Calculated properties

* cubic HfAu (space group Pm-3m, no. 221): LDA volume per atom 18.5 Å^3/atom
* Ta2Si3C5 (space group I-4m2), +1.6% biaxial strain in the (001) plane: PBEsol volume per atom 12.0 Å^3/atom
* monoclinic IrNi7Ge2Si6 (space group Pm, no. 6): PBE volume per atom 12.9 Å^3/atom
* low quartz (SiO2), +2.25% biaxial strain in the (0001) plane: LDA volume per atom 11.9 Å^3/atom [lab value: unstrained SiO2 (P3221): volume = 12.55 Å³/atom (diffraction)]
* zinc-blende CdS (space group F-43m): PBE volume per atom 25.9 Å^3/atom [lab value: volume = 24.81 Å³/atom (diffraction)]
* monoclinic NbMoCN (space group C2, no. 5): rSCAN volume per atom 10.6 Å^3/atom
* cubic perovskite PbSnO3 (space group Pm-3m, no. 221): PBEsol volume per atom 14.2 Å^3/atom [lab value: PbSnO3 (Fd-3m): volume = 15.39 Å³/atom (diffraction)]
* monoclinic Mg4ZrGeO8 (space group C2/m, no. 12): PBE volume per atom 11.7 Å^3/atom
* monoclinic FeCo2Ni (space group P2/m, no. 10): PBEsol volume per atom 10.6 Å^3/atom
* NaCl-type SnS: LDA volume per atom 23.0 Å^3/atom [lab value: volume = 24.39 Å³/atom (diffraction)]
* Fe6CoPt (space group P4/mmm): PBEsol volume per atom 11.8 Å^3/atom
* orthorhombic RuNi3Si8 (space group Cmmm, no. 65): PBE volume per atom 13.8 Å^3/atom